Mo$_4$AlSiN$_2$ (P-6m2, #187); r2SCAN meta-GGA; density of states within about 0.2 eV of the Fermi level 0.821 states/eV per atom
Cs$_2$CaCd$_2$S$_4$ (C2/m, #12), under uniaxial strain of +1.2% in the [100] direction; r2SCAN meta-GGA; longest distance from Cd to its first shell of neighbours 2.679 Å; mean transverse strain -0.259 %
chalcopyrite AgAlS2 (I-42d), -2% uniaxial strain along [001]; DD-PBE0; theoretical band gap 3.4 eV; vs expt.: unstrained AgAlS2 (I-42d): band gap 3.13 eV (single crystal, room-temperature gap)
Ca2MgPd2 (Immm), +2.4% biaxial strain in the (001) plane; GGA-PBEsol; lowest optical phonon at the zone centre (negative if imaginary) 97.13 cm⁻¹